Pt$_{5}$PbP [P4/mmm, tetragonal], +1.2% (110) biaxial strain; rVV10; electronic DOS in a window of about ±0.2 eV centered on the Fermi energy 0.363 states/eV per atom
Fe2SnSi [P4/mmm]; PBEsol; ΔE$_{f}$ -0.14 eV/atom
MnTiVS$_{4}$ [Cm, monoclinic]; PET-OMat-S (machine-learned potential); ΔE$_{f}$ -1.02 eV/atom
Li$_{2}$GeTe$_{3}$ [P1, triclinic]; HSE06; calculated electronic band gap 1.03 eV
C$_{4}$O$_{2}$Se$_{4}$ [P2$_{1}$/c, monoclinic]; HSE06+D3; effective mass of electrons 2.38 m₀
SiF4 [C2/c]; r2SCAN+D3(BJ) (remark: doubtful); lattice constant a 8.800 Å; b 4.236 Å; unit-cell edge length c 8.171 Å
ZrV$_{2}$ [P6/mmm, hexagonal]; SevenNet-l3i5 (machine-learned potential) (remark: doubtful: it relaxed to a cell whose proportions differ from the given one's by over 8%); ΔE$_{f}$ 0.33 eV/atom
Pb$_{4}$CuSe$_{2}$Te$_{3}$ [I4mm, tetragonal]; r2SCAN; electronic DOS in a window of about ±0.2 eV centered on the Fermi energy 0.474 states/eV per atom
Sr$_{3}$MnFeO$_{7}$ [Cmmm, orthorhombic]; r2SCAN; magnetic moment per atom 0.58 μ_B/atom
MgCu2GeTe4 [Pmm2]; r2SCAN; calculated electronic band gap 0.00 eV
TiMnFePt [Pmmm, orthorhombic]; MVS (remark: doubtful); magnetic moment per atom 1.22 μ_B/atom
TiNbCo2Cu [P42/mnm]; HSE06; electronic DOS in a window of about ±0.4 eV centered on the Fermi energy 0.547 states/eV per atom
KO [Cmce, orthorhombic], +0.75% axial strain in the [100] direction; HSE06; calculated minimum direct band gap 4.103 eV; directional harmonic mean hole mass ⟨1/m$_{h}$*⟩⁻¹ 4.023 m₀; energy relative to the unstrained structure 0.135 meV atom⁻¹; uniaxial stress (tension positive) 0.428 GPa
Na2La2SbCl5 [I4/mmm], at 1 GPa; rev-vdW-DF2; V/N 32.1 Å³/atom
PbSn2Cd2Te5 [I4mm]; PBEsol; V/N 29.9 Å³/atom
Mg$_{4}$SSe$_{3}$ [Amm2, orthorhombic], +2.4% (001) biaxial strain; HSE06; longest Se bond length in the first coordination shell 2.592 Å; strain perpendicular to the (001) plane -3.463 %
VCr$_{5}$ [Cmmm, orthorhombic]; PBEsol; lattice constant a 4.010 Å; b 12.02 Å; unit-cell edge length c 2.835 Å; mass per unit volume 7.555 g/cm³; mean distance to the closest neighbouring atom 2.435 Å
LiVPtZn [F$\bar{4}$3m, cubic]; LAK; effective mass of electrons 0.46 m₀
Na$_{3}$VTe$_{4}$ [R3m, rhombohedral]; MACE-MPA-0+D3(BJ) (machine-learned potential); K$_{0}$ 21 GPa
Pu2O2Se [P-3m1]; LDA (remark: doubtful); electronic DOS in a window of about ±0.2 eV centered on the Fermi energy 1.914 states/eV per atom; spin polarisation near the Fermi level 99.33 %
Ta$_{2}$Se$_{3}$ [P2$_{1}$/m, monoclinic], -0.75% (100) biaxial strain; HISS; calculated electronic band gap 0.00 eV
Ti2Se3Te [P-6m2]; HSE06 (remark: doubtful: it includes the strain energy of another functional's geometry); ΔE$_{f}$ -1.03 eV/atom
Fe$_{3}$CoMnNi [P4mm, tetragonal]; PBEsol+SOC; magnetic moment per atom 1.81 μ_B/atom
In$_{2}$Al$_{3}$AsP$_{4}$ [R3m, rhombohedral], -1.6% (0001) biaxial strain; MACE-MPA-0 (machine-learned potential); V/N 22.9 Å³/atom
Ti$_{3}$Pt [Cmcm, orthorhombic]; r2SCAN; V/N 16.9 Å³/atom [experiment: Ti3Pt (Pm-3n): volume = 15.91 Å³/atom (diffraction)]
HfSn2O6 [P-31m]; PBEsol; calculated minimum direct band gap 2.838 eV
CoPd$_{2}$PtNi$_{4}$ [P4/mmm, tetragonal]; r2SCAN; magnetic moment per atom 0.78 μ_B/atom
C$_{6}$H$_{8}$N$_{2}$O$_{2}$ [P2$_{1}$/c, monoclinic], -1.2% (001) biaxial strain; rVV10 (remark: doubtful: the cell may not be fully relaxed); effective mass of electrons 2.42 m₀
Ga2ZrO5 [Cmcm]; SevenNet-l3i5 (machine-learned potential) (remark: without LO-TO splitting); highest Γ-point phonon frequency 754 1/cm
ZrPdSi [Pnma, orthorhombic]; r2SCAN; K$_{0}$ 172 GPa
NbAu [P4/mmm, tetragonal], -1% (001) biaxial strain; PET-OMat-S (machine-learned potential); V/N 17.6 Å³/atom
Cd$_{4}$Mg$_{6}$TeS$_{3}$Se$_{6}$ [Pm, monoclinic]; MACE-MPA-0 (machine-learned potential); V/N 27.8 Å³/atom